First-principles data

According to HSE06, NpFeZn2O6 (No. 2) has a theoretical smallest valence-to-conduction band separation at the same k-point of 3.23 eV.

According to HSE06, La2Se2S (Ibam) has a theoretical smallest valence-to-conduction band separation at the same k-point of 0.99 eV and a theoretical band gap including spin-orbit coupling of 0.95 eV.

At the HSE06 level, VTl2KF6 (No. 14) shows a theoretical smallest valence-to-conduction band separation at the same k-point of 3.58 eV and a theoretical band gap including spin-orbit coupling of 3.53 eV.

According to r2SCAN, TcZrBa2O6 (No. 225) has a theoretical smallest valence-to-conduction band separation at the same k-point of 1.30 eV.

According to HSE06, Rb2NiMnCl6 (R-3m) has a theoretical smallest valence-to-conduction band separation at the same k-point of 3.44 eV.

At the r2SCAN+U level, rhombohedral cerium(III) oxyfluoride shows a theoretical smallest valence-to-conduction band separation at the same k-point of 1.60 eV.

At the r2SCAN+rVV10 level, C28H16Cu2FeN12 (P-1) shows a theoretical smallest valence-to-conduction band separation at the same k-point of 1.50 eV.

At the r2SCAN+rVV10 level, C10H14Cl2MnN2O2 (P-1) shows a theoretical smallest valence-to-conduction band separation at the same k-point of 2.21 eV.

According to HSE06, Sr2YInTe5 (Cmc21) has a theoretical smallest valence-to-conduction band separation at the same k-point of 1.59 eV, a theoretical band gap including spin-orbit coupling of 1.34 eV and a theoretical lowest direct bandgap including spin-orbit interaction of 1.34 eV.

According to r2SCAN+rVV10, SnCr2Rb2Se6 (No. 12) has a theoretical smallest valence-to-conduction band separation at the same k-point of 1.52 eV and a theoretical band gap including spin-orbit coupling of 1.23 eV.

At the HSE06 level, PuCoSrO5 (No. 15) shows a theoretical smallest valence-to-conduction band separation at the same k-point of 2.11 eV.

At the GW (G0W0@r2SCAN) level, V2O5 (vanadium(V) oxide) (No. 62) shows a theoretical smallest valence-to-conduction band separation at the same k-point of 3.85 eV, a renormalisation factor Z at the valence-band maximum of 0.72 and a spectral weight of the quasiparticle peak at the CBM of 0.72. Experimentally, V2O5 (Pmmn) has a smallest direct gap of 2.3 eV (powder, diffuse reflectance).